NaHgAsS3 (Cc) by r2SCAN+rVV10 → theoretical direct band gap 2.129 eV
PbCaSn2O6 (P4/mmm), at 4 GPa by GLLB-SC → theoretical direct band gap 4.575 eV
CdO, nanosheet by DFT-HSE06 (remark: doubtful: the step to a band edge, which was taken from another method's bands, may not hold here) → theoretical direct band gap 2.920 eV
GaN (P-6m2) by GLLB-SC → theoretical direct band gap 2.908 eV; vs lab value: GaN (P63mc): band gap 3.44 eV (direct)
LiBiWO6 (Imma) by HSE06@PBE → theoretical direct band gap 2.907 eV
Al6P3As2Sb (P3m1) by PBE0 → theoretical direct band gap 1.832 eV
Sn2S3Se (P3m1), +3% biaxial strain in the (11-20) plane by PBE+D3(BJ) → theoretical direct band gap 1.027 eV
SiO2 (Fd-3m), -1.2% uniaxial strain along [111] by HSE06@PBE → theoretical direct band gap 7.167 eV; vs lab value: unstrained SiO2 (P42/mnm): optical gap 8.75 eV (single crystal, 290 K, optical absorption threshold)
Na2Be2O3 (P21/c), sheared by +2.25% between the [001] and [010] axes by HSE06@PBE → theoretical direct band gap 6.181 eV
KAg2PS4 (I-42m) by DFT (LDA) → theoretical direct band gap 1.647 eV
fluorite CaF2 by DFT-PBEsol → theoretical direct band gap 7.504 eV; vs lab value: smallest direct gap 11.7 eV (fluorite, single crystal, Γ15-Γ1 interband transition, above exciton peak, reflection spectra)
Li3ScGa2S6, nanosheet, keeping the Li3AlGa2S6 lattice by r2SCAN+rVV10 → theoretical direct band gap 3.147 eV